First-principles data

Compound & Space group & Case & Method & Average volume per atom [Å3/atom] & observed \\
\hline
In$_4$Al$_2$AsPSb$_4$ & C2, #5 & P = 3 GPa & SevenNet-l3i5 (machine-learned potential) & 29.5 & - \\
L12 TiIr$_3$ & - & biaxial ε$_∥$ = +2%, (001) plane & rev-vdW-DF2 & 14.6 & unstrained TiIr3 (Pm-3m): volume = 14.36 Å³/atom (diffraction) \\
CoPtF$_6$ & R$\bar{3}$, #148 & biaxial ε$_∥$ = +0.8%, (10$\bar{1}$0) plane & SevenNet-l3i5 (machine-learned potential) & 13.4 & unstrained CoPtF6 (R-3): volume = 12.46 Å³/atom (diffraction) \\
ordered AcLuTe$_{0.5}$S$_{2.5}$ & Amm2, #38 & - & PBEsol & 25.4 & - \\
CN & Pnnm & +1% uniaxial strain along [010] & B3LYP & 6.2 & - \\
TaNbW3 & I4mm & - & LDA & 16.1 & - \\
Zr$_6$In$_3$C$_2$As & Cm, #8 & - & PBEsol & 19.3 & - \\
PtPdNi$_2$Si$_2$ & P4mm, #99 & -1.6% axial strain in the [001] direction & OFR2 & 12.5 & - \\
ordered CaHf$_{0.5}$Zr$_{0.5}$Sb$_{0.5}$P$_{1.5}$ & Pm, #6 & biaxial ε$_∥$ = +1%, (001) plane & r²SCAN & 23.1 & - \\
VZn3 & Fm-3m & - & r2SCAN+D3(BJ)-ATM & 13.9 & VZn3 (Pm-3m): volume = 14.24 Å³/atom (diffraction) \\
B$_4$SbAs$_3$ & P$\bar{4}$3m, #215 & - & PBEsol & 14.7 & - \\
TiVGe & I4/mmm & - & MACE-MPA-0 (machine-learned potential) & 15.1 & - \\